First-principles data

[PET-OMat-S (machine-learned potential)] BaZnGa in P6_3/mmc: V/N = 29.6 Å³/atom
[PET-OMAD-S (machine-learned potential)] Nb2WMo3 in Cmmm: V/N = 16.0 Å³/atom
[DFT (PBEsol)] La2CeSn3Bi6 in C2/m: V/N = 28.4 Å³/atom
[PET-OMat-S (machine-learned potential)] SrNiCu2 in R3m: V/N = 19.4 Å³/atom
[MACE-MPA-0 (machine-learned potential)] Co7Rh in Imm2: V/N = 11.4 Å³/atom
[r2SCAN meta-GGA] hcp Cu: V/N = 11.5 Å³/atom; vs expt.: Cu (Fm-3m): volume 11.58 Å³/atom (diffraction)
[r2SCAN+SOC] purple plague (AuAl2): V/N = 18.0 Å³/atom; vs expt.: volume 18.00 Å³/atom (diffraction)
[DFT (PBEsol)] Pu2SOF2 in P-4m2: V/N = 17.0 Å³/atom
[PET-MAD-S 1.6 (machine-learned potential)] Ti3Pd4Sb4 in I-42m: V/N = 21.3 Å³/atom
[r2SCAN meta-GGA] Y3AuZn2 in P4/mmm: V/N = 22.7 Å³/atom
[r2SCAN+D4] SrO in P4_2/mnm: V/N = 22.5 Å³/atom; vs expt.: SrO (Fm-3m): volume 17.19 Å³/atom (298 K, diffraction)
[r2SCAN meta-GGA] BaRhGe3 in I4mm: V/N = 21.2 Å³/atom
[PET-OMat-S (machine-learned potential)] Cu2CdGeSSe3 in Cm: V/N = 22.9 Å³/atom
[HSE06+D3] P2S3 in Pmn2_1: V/N = 25.7 Å³/atom
[PET-OMAD-S (machine-learned potential)] Ti4SiC2S in P-6m2: V/N = 12.4 Å³/atom
[DFT (PBEsol)] MgSc2Pd3 in P4/mmm: V/N = 16.8 Å³/atom
[MACE-MPA-0 (machine-learned potential)] Co2B in I4/mmm: V/N = 9.5 Å³/atom; vs expt.: Co2B (I4/mcm): volume 8.85 Å³/atom (diffraction)
[PET-OMat-S (machine-learned potential)] Nb2RuIr3 in P2/m: V/N = 15.5 Å³/atom
[r2SCAN meta-GGA] CrIr4Ru in Amm2: V/N = 13.7 Å³/atom
[r2SCAN meta-GGA] CdHg4Se4Te in I-4m2: V/N = 30.6 Å³/atom
[r2SCAN+rVV10] TaNb2W8 in C2/m: V/N = 16.2 Å³/atom
[DFT (PBEsol)] Co2Sb2TeS in P2_1: V/N = 18.5 Å³/atom
[r2SCAN+rVV10] ScCoRhSn in Pmmm: V/N = 15.7 Å³/atom
[PET-OMAD-S (machine-learned potential)] GaAlSSe2 in Cc: V/N = 23.5 Å³/atom